With GGA-PBEsol, we obtain for ordered Nb4NiSn0.5Si0.5 (space group P422) (under biaxial strain of +0.75% in the (110) plane) a volume of 17 Å3/atom.

Calculations on hafnium orthosilicate (HfSiO4) (space group P2) with GGA-PBEsol yield a volume of 19 Å3/atom. Experimentally, HfSiO4 (I41/amd) has a volume of 10.73 Å³/atom (diffraction).